| Formula | Symmetry | Theory | Calculated bandgap [eV] | measured |
|---|---|---|---|---|
| BaLa2ZnO5 | I4/mcm | DFT-HSE06 | 4.7 | optical gap 4.7 eV (roughly, from a Tauc plot for an indirect gap, at an unstated temperature, by diffuse reflectance, on a powder) |